Crystal, Space group, Case, Theory, Remark, Theoretical band gap [eV], lab value
Sn2Ge5Si, P3m1, +1.5% uniaxial strain along [0001], DFT-LDA, -, 0.00, -
Te, No. 12, -, hybrid DFT (HSE06), -, 0.00, Te (helical chains): band gap 0.33 eV
Sr2TiN2F2, I4/mmm, at 10 GPa, DFT (PBE), -, 0.23, -
NiCo2Si6, No. 139, "+1.6% (110) biaxial strain, out-of-plane dimension fixed", vdW-DF2, -, 0.00, -
Si3N4, Fd-3m, on the lattice of Ge3N4, PBE0@PBE, -, 4.64, unstrained Si3N4 (amorphous): band gap 5.0 eV (approximate value)
Hf3S2Se3Te, No. 156, "biaxial ε_∥ = +2.4%, (0001) plane", PBE+SOC, -, 0.00, -
Zr2V3W4Mo, Cmm2, +2% uniaxial strain along [010], DFT (r2SCAN), -, 0.00, -
zinc-blende InAs, F-43m, -, B3PW91, -, 0.30, band gap 0.42 eV (zinc blende)
cubic TiSrO3, -, -, PBE0, -, 4.01, band gap 3.26 eV (perovskite)
2H-Ge, -, "+3.6% (10-10) biaxial strain, out-of-plane dimension fixed", GFN1-xTB (tight binding), -, 0.00, -
CuMgP, No. 62, "biaxial ε_∥ = +1%, (100) plane", DFT (PBEsol), doubtful: the gap is so narrow that the bands may be crossed or inverted, 0.04, -
TiPbO3, No. 38, -, B3LYP, -, 3.51, -
Ge2SeTe, No. 166, -, PBE0@PBE, -, 0.85, -
BiSbS3, -, "2D sheet, under an in-plane biaxial strain of +1.6%", HSE06@PBE, -, 1.25, -
NbWS2Se2, No. 156, "biaxial ε_∥ = -3%, (0001) plane", GFN1-xTB (tight binding), -, 0.00, -
GaN, P63/mmc, -, DFT-LDA, -, 0.82, "GaN (wurtzite, P63mc): band gap 3.44 eV (300 K)"
BAlPSb, No. 156, -, optB86b-vdW, -, 0.67, -
PtHfS4, No. 10, "biaxial ε_∥ = +0.8%, (001) plane", GW (G0W0@LDA), -, 1.32, -
baddeleyite-type TiO2, No. 14, under an applied pressure of 8 GPa, hybrid DFT (HSE06), -, 3.71, "TiO2 (anatase, I41/amd) at ambient pressure: band gap 3.2 eV (bulk value)"
CdI2-type HfS2, -, -, DFT-LDA, -, 0.60, "band gap 2.02 eV (300 K, transmittance and thermoreflectance)"
AlGa3O6, No. 8, -0.75% strain applied along the [001] axis, HSE06@PBE, -, 4.23, "Al0.5Ga1.5O3 (alloy, monoclinic beta, C2/m): band gap 5.15 eV (film, XPS energy loss onset)"
Mg2PbSbBr3, P4/mmm, -, DFT-LDA, -, 0.00, -
CdMg3F8, No. 12, constrained to the Mg3ZnF8 lattice, hybrid DFT (HSE06), -, 7.73, -
monoclinic HfO2, No. 14, -, PBE0@PBE, -, 6.62, band gap 5.9 eV